Computed values

compound & space group & case & lab value & method & remark & result \\
\hline
In$_{3}$Ga$_{2}$P$_{2}$Sb$_{3}$ & R3m & (11-20) surface plane, 8.6-Å-thick slab & - & r2SCAN+D4 & - & electron affinity (EA) 3.87 eV \\
SrAg$_{5}$Al$_{7}$ & Imm2 & point defect $\mathrm{Pd_{Ag}}$ (12-fold site), with 20% palladium & - & r²SCAN & - & lattice constant a 5.500 Å; cell length b 9.279 Å; length of lattice vector c 9.071 Å; average of the 12 shortest interatomic distances from the doping site 2.907 Å; volumetric strain based on volume per atom -1.631 % \\
Li$_{2}$TlCl$_{3}$ & Immm & (010) surface plane, 12.8-Å-thick slab & - & vdW-DF-C09 & - & surface energy 0.31 J/m^2 \\
CrFe$_{2}$Pd$_{8}$ & C2/m & (001) surface plane, 11.6-Å-thick slab & - & r2SCAN+rVV10 & not the ground state & magnetization M 1.13 Bohr magnetons per atom \\
full-Heusler MnCo$_{2}$Ge & - & - & ordered moment 3.25 μB (for Mn, XMCD) & HSE06 & - & density of states within about 0.4 eV of the Fermi energy 0.413 states/eV per atom; near-E$_{F}$ spin polarization -17.78 %; max. atomic spin moment m$_{s}$ 3.602 μB \\
SrMgAu2Ge2 & C2/m & In substituting for Au, 1 in 8 & - & r2SCAN+rVV10+SOC & - & density of states within about 0.4 eV of the Fermi energy 0.370 states/eV per atom \\
Y$_{4}$PtGa$_{12}$ & Im-3m & point defect $\mathrm{Sn_{Ga}}$ (12-fold site), 1 out of 24 & - & PBEsol & doubtful & substitution energy E$_{sub}$ 0.58 eV \\
Pu$_{2}$TaRh$_{9}$ & P-3m1 & (0001) surface plane, 13.6-Å-thick slab & - & PBEsol & - & surface energy 2.03 J/m^2 \\